Simulation summary

| Formula | Space group | lab value | Theory | Result |
|---|---|---|---|---|
| Ba$_2$Np$_2$O$_7$ | Imma | - | r2SCAN+U | nearest neighbours (Np–O) 2.02 Å; nearest neighbours (Ba–O) 2.57 Å |
| Pt$_6$SnTe$_2$ | I4mm | - | r²SCAN | resistivity times mean free path along worst axis 132 ×10⁻¹⁶ Ω m² |
| CeCuIn | P-62m | - | r²SCAN | volume 22.6 Å³ per atom |
| C$_5$H$_8$N$_2$O$_5$ | P-1 | - | r2SCAN+rVV10 | gap slope with pressure -51.2 meV/GPa; calculated gap slope with log volume 0.93 eV; calculated least direct gap slope with log volume 0.69 eV; hydrostatic bulk modulus 18.2 GPa |
| Ba$_2$CuO$_2$Br | R-3m | volume 25.94 Å³/atom (diffraction) | r2SCAN+rVV10 | volume 25.7 Å³ per atom |
| YIn$_3$Se$_4$ | R-3m | - | r2SCAN+rVV10 | mean Bader charge (Y) 1.92 e; mean Bader charge (In) 0.83 e; mean Bader charge (Se) -1.10 e |
| Y3Cu2Zn | P-3m1 | - | r²SCAN | interband ε2 (3 eV) 8.3; interband ε2 (5 eV) 7.2 |
| C$_4$H$_{18}$B$_2$P$_2$ | P2$_1$/c | - | r2SCAN+rVV10 | distance to the next valence band 0.00 eV |